We ran r²SCAN on a sheet of ZnSiCl6 and found that its calculated bandgap energy is 4.40 eV. We ran PET-OMat-S (machine-learned potential) on MoRu9 [P-6m2] (-1% (0001) biaxial strain) and found that its total energy per atom referenced to zero strain is 5.346 meV per atom and its average in-plane stress (tensile positive) is -6.276 GPa. We ran PBE on monoclinic hafnia and found that its V/N is 11.8 Å³ per atom. Experiment gives it a volume of 11.53 Å³/atom (diffraction). When a freestanding sheet of Al6TeSe3S2 is calculated with r²SCAN (remark: doubtful), the EA is 3.78 eV. When Li2InPb [P63/mmc] is calculated with PBEsol, the average DOS within approximately ±0.2 eV of the Fermi level is 0.431 states/eV per atom. When MgCd3Zn4O8 [P3m1] (+2.25% (0001) biaxial strain) is calculated with PBE (remark: doubtful: the gap is so narrow that the bands may be crossed or inverted), the calculated bandgap energy is 0.08 eV. We ran PBEsol on In2Ga [Fmmm] (Fmm2 order) and found that its calculated bandgap energy is 0.00 eV. We ran PBEsol on CdZnS2 [Cm] (+1.8% shear strain between [100] and [010]) and found that its average distance from each atom to its closest neighbor is 2.374 Å, its min. Zn–1NN distance is 2.308 Å and its longest Zn–X distance (X = first-shell neighbor) is 2.372 Å.